DFT results

hybrid DFT (HSE06) run on γ-cesium lead iodide finished: a-axis lattice constant = 10.81 angstrom, lattice constant b = 4.861 angstrom, unit cell dimension c = 18.09 angstrom, mass per unit volume = 5.039 g cm⁻³, average nearest-neighbor distance ⟨d_NN⟩ = 3.340 angstrom, minimum interatomic distance = 3.094 angstrom [experimental value: a = 10.455, b = 4.801, c = 17.773 Å (powder X-ray diffraction, on the paper's own axes)]
DFT (r2SCAN) run on Ga4AlPSb4 (R3m), Si substituting for Ga (site 3 of 4), 1 in 12 finished: a-axis lattice constant = 4.269 angstrom, unit cell dimension c = 51.91 angstrom, average distance from the dopant site to its 4 nearest neighbors = 2.611 angstrom, per-atom volume change ΔV/V_0 = 0.409 %